First-principles data

delta′-NNb, (10-10) slab, 10.3-Å-thick slab by r2SCAN+rVV10 -> density of states within about 0.2 eV of the Fermi level 0.414 states/eV per atom
SSeW [P-6m2, hexagonal] by SCAN -> computed widest gap near the Fermi level 0.695 eV, computed gap between filled and empty levels 0.695 eV; vs lab value: SSeW (P3m1): optical gap 1.9 eV (film, 1 layer, 0 K, photoluminescence)